| Compound | Space group | experiment | Method | Mean atomic volume of the MLFF-optimized structure [Å^3/atom] | Formation energy ΔE_f with structures relaxed and evaluated by a machine-learned interatomic potential [eV per atom] | Energy relative to competing phases from a machine-learning potential at its own optimized geometries [meV atom⁻¹] |
|---|---|---|---|---|---|---|
| K3ErO3 | P63cm, No. 185 | - | the learned potential PET-OMat, at its own relaxed structure and not DFT's | 20.86 | -1.964 | 74 |
| LiMgTiRh | F-43m, No. 216 | - | the learned potential PET-MAD, at its own relaxed structure and not DFT's | 15.22 | -0.368 | 107 |
| YMnV2O6 | Pmc21, No. 26 | - | the learned potential PET-OMATPES, at its own relaxed structure and not DFT's | 10.58 | -2.835 | 18 |
| Pd3TiTe6 | P-31c, No. 163 | - | the learned potential PET-MAD, at its own relaxed structure and not DFT's | 24.30 | -0.478 | 34 |
| NaCuNi2S4 | P42/mmc | - | the learned potential PET-OMATPES, at its own relaxed structure and not DFT's | 16.14 | -0.385 | 218 |
| Sn2BF7 | Cm, No. 8 | Sn2BF7 (P21/c): volume = 16.80 Å³/atom (diffraction) | the learned potential PET-MAD, at its own relaxed structure and not DFT's | 16.49 | -2.700 | 13 |
| Tl2Cu2SiSe4 | I222, No. 23 | - | the learned potential PET-MAD, at its own relaxed structure and not DFT's | 24.53 | -0.395 | 51 |
| Li3CrF6 | R-3, No. 148 | - | the learned potential PET-OMATPES, at its own relaxed structure and not DFT's | 10.02 | -3.192 | 5 |
| Na3Ni2O5 | C2/m, No. 12 | - | the learned potential PET-OMATPES, at its own relaxed structure and not DFT's | 9.98 | -1.356 | 40 |
| Fe2TeO6 | Fdd2, No. 43 | Fe2TeO6 (P42/mnm): volume = 10.71 Å³/atom (diffraction) | the learned potential PET-OMATPES, at its own relaxed structure and not DFT's | 11.27 | -1.249 | 140 |
| ThVF6 | Fm-3m, No. 225 | - | the learned potential PET-OMATPES, at its own relaxed structure and not DFT's | 19.82 | -3.829 | 90 |
| KAu5S4 | I4/m | - | the learned potential PET-MAD, at its own relaxed structure and not DFT's | 28.50 | -0.273 | 69 |
| KRuCu3As2 | R3m, No. 160 | - | the learned potential PET-MAD, at its own relaxed structure and not DFT's | 18.14 | -0.137 | 158 |
| LiCu2S2 | R3m, No. 160 | - | the learned potential PET-MAD, at its own relaxed structure and not DFT's | 16.45 | -0.623 | 23 |
| BeTi2N3 | R3m, No. 160 | - | the learned potential PET-MAD, at its own relaxed structure and not DFT's | 9.11 | -1.599 | 49 |
| K2ZnAc2Te5 | Cmcm, No. 63 | - | the learned potential PET-MAD, at its own relaxed structure and not DFT's | 39.20 | -1.454 | 58 |
| V6Sn2N | P-3m1, No. 164 | - | the learned potential PET-OMATPES, at its own relaxed structure and not DFT's | 14.01 | -0.420 | -13 |
| BaCuOF2 | P4/mmm, No. 123 | - | the learned potential PET-MAD, at its own relaxed structure and not DFT's | 13.50 | -2.557 | 261 |
| Pt6Al7Si2 | R-3, No. 148 | - | the learned potential PET-MAD, at its own relaxed structure and not DFT's | 15.79 | -0.924 | 50 |
| ScTiRh2Ge2 | Pnma, No. 62 | - | the learned potential PET-MAD, at its own relaxed structure and not DFT's | 15.84 | -0.932 | 27 |
| CoBeB | Pnma, No. 62 | - | the learned potential PET-OMATPES, at its own relaxed structure and not DFT's | 7.44 | -0.253 | 20 |
| NbNS | Pmmn, No. 59 | - | the learned potential PET-MAD, at its own relaxed structure and not DFT's | 18.33 | -1.040 | 43 |
| CsIr4Si4 | I4/m, No. 87 | - | the learned potential PET-MAD, at its own relaxed structure and not DFT's | 17.74 | -0.553 | 108 |
| Y2MnN | Cmcm, No. 63 | - | the learned potential PET-OMATPES, at its own relaxed structure and not DFT's | 19.69 | -0.915 | 108 |